orthorhombic gadolinium aluminate / DFT-HSE06 / formation energy: -3.40 eV/atom; vs expt.: formation enthalpy -3.7001 eV/atom (perovskite, 298 K)
thallium copper niobium selenide Tl₃CuNb₂Se₁₂ [P2₁/c, monoclinic] / DFT-PBE (remark: it relaxed far from the starting structure) / formation energy: -0.47 eV/atom
fluorite terbium dioxide [Fm-3m, cubic], 4f electrons treated as valence / DFT-HSE06 (remark: in its own antiferromagnetic order) / net magnetic moment: 0.00 μB/atom
zinc indium sulfide Zn₃In₂S₆ [P3m1, trigonal] / r2SCANh / calculated least direct gap: 0.77 eV; vs expt.: band gap 2.8 eV (optical absorption)
beta-magnesium molybdate / BLYP / volume: 14.2 Å³/atom; vs expt.: volume 13.23 Å³/atom (293 K, diffraction)
InBr₃ (indium(III) bromide) [C2/m, monoclinic] / AM05 (remark: it relaxed far from the starting structure) / lattice constant a: 6.854 Å / lattice constant b: 11.871 Å / lattice constant c: 10.478 Å / cell angle β: 101.46 degrees; vs expt.: a = 6.646, b = 11.641, c = 6.633 Å (diffraction, on the paper's own axes)
chalcopyrite CdGeAs2 [I-42d] / HSEsol / Debye temperature: 279 K; vs expt.: Debye temperature 241 K (calorimetric, specific heat)
LBO (lithium triborate), geometry optimized with r2SCAN / PBEsol-1/2 / calculated band gap: 8.92 eV; vs expt.: band gap 7.78 eV (298 K, direct)
C16 NiZr₂ / DFT-PBE / volume: 18.4 Å³/atom; vs expt.: volume 18.32 Å³/atom (diffraction)
CoGa3 [P42/mnm] / vdW-DF3-opt2 / volume: 15.6 Å³/atom; vs expt.: volume 15.64 Å³/atom (diffraction)
C14 Laves phase Cr₂Ti / RPBE / isotropic shear modulus: 70.9 GPa / isotropic Young's modulus: 189 GPa / isotropic Poisson's ratio: 0.331 / elastic constant C11: 299 GPa / elastic constant C12: 129 GPa / elastic constant C13: 135 GPa
A15 IrV₃ / DFT-r2SCAN / formation energy: -0.56 eV/atom
NaInO2 [R-3m] / rVV10 / calculated band gap: 1.77 eV; vs expt.: band gap 3.9 eV (rhombohedral delafossite, powder, diffuse reflectance spectroscopy)
B2 HfCo [Pm-3m] / rev-vdW-DF2 / volume: 15.2 Å³/atom; vs expt.: volume 15.84 Å³/atom (diffraction)
zircon-type ZrSiO₄ / vdW-DF2 / isotropic shear modulus: 95.6 GPa / isotropic Young's modulus: 246 GPa / isotropic Poisson's ratio: 0.289 / elastic constant C11: 363 GPa / elastic constant C12: 51.4 GPa / elastic constant C13: 133 GPa; vs expt.: shear modulus 109 GPa (zircon, single crystal, 298 K, isotropic average, nonmetamict), Young's modulus 206 GPa (zircon), Poisson's ratio 0.25 (zircon, 298 K), C11 423.7 GPa (ultrasonic pulse superposition and phase comparison), C12 69.2 GPa (zircon), C13 152 GPa (single crystal, 295 K, adiabatic)
La₂O₂Te (lanthanum oxytelluride) [I4/mmm, tetragonal] / revPBE / lattice constant a: 4.165 Å / lattice constant c: 13.334 Å; vs expt.: a = 4.113, c = 13.08 Å (diffraction)
rhombohedral cesium germanium iodide, after r2SCAN+rVV10 structural relaxation / TASK / calculated band gap: 1.11 eV; vs expt.: band gap 1.63 eV
alpha-zirconium monosilicide / MS2 / formation energy: -0.90 eV/atom; vs expt.: formation enthalpy -37 kcal/mol (FeB type, 298 K)
potassium zinc tin selenide K₂ZnSn₂Se₆ [P4/ncc, tetragonal], after r2SCAN+rVV10 structural relaxation / G0W0 from r2SCAN, plus r2SCAN's shift by spin-orbit coupling / calculated band gap: 3.02 eV; vs expt.: K2ZnSn2Se6 (tetragonal): band gap 1.71 eV
K₂Te (potassium telluride) [Fm-3m, cubic] / DFT-HSE06 / lattice constant a: 8.183 Å; vs expt.: a = 8.15 Å (fluorite, X-ray diffraction)
KIO4 [I41/a] / HSEsol / calculated least direct gap: 4.54 eV
wurtzite-stannite Cu2CdGeS4 [Pmn21] / revTPSS / formation energy: -0.32 eV/atom
ClNa₃O₄W [P4/nmm, tetragonal] / r2SCAN+rVV10 / volume: 16.1 Å³/atom; vs expt.: volume 16.83 Å³/atom (293 K, diffraction)
Mg3Al2Si3O12 [Ia-3d], on the r2SCAN structure / G0W0 from PBE / calculated least direct gap: 8.29 eV; vs expt.: band gap 8.7 eV (pyrope, 300 K, normal-incidence specular reflectance)
carlinite (thallium(I) sulfide) / DFT-PBE / formation energy: -0.35 eV/atom; vs expt.: Tl2S (R-3): formation enthalpy -97.1 kJ/mol (298 K)
triclinic copper tungstate [P-1, triclinic] / MS2 / volume: 11.2 Å³/atom; vs expt.: volume 11.10 Å³/atom (diffraction)
V2GeC [P63/mmc] / optB88-vdW / formation energy: -0.51 eV/atom
cubic perovskite barium zirconate / PBE0 / calculated least direct gap: 5.73 eV; vs expt.: smallest direct gap 4.86 eV (cubic perovskite, UV-visible transmittance)
YB₆ (yttrium hexaboride) [Pm-3m, cubic] / BEEF-vdW / volume: 9.8 Å³/atom
rock-salt NbC [Fm-3m] / rVV10 / elastic constant C33: 625 GPa / elastic constant C44: 162 GPa / elastic constant C66: 162 GPa; vs expt.: C44 150 GPa (rock salt, single crystal)
ferroelectric sodium nitrite / PBE+D3 / isotropic shear modulus: 11.9 GPa / isotropic Young's modulus: 31.4 GPa / isotropic Poisson's ratio: 0.314 / elastic constant C11: 33.8 GPa / elastic constant C12: 21.9 GPa / elastic constant C13: 11.5 GPa
1T-platinum disulfide [P-3m1, trigonal] / BEEF-vdW / lattice constant a: 3.584 Å / lattice constant c: 5.862 Å; vs expt.: a = 3.54, c = 5.02 Å (CdI2 type (C6))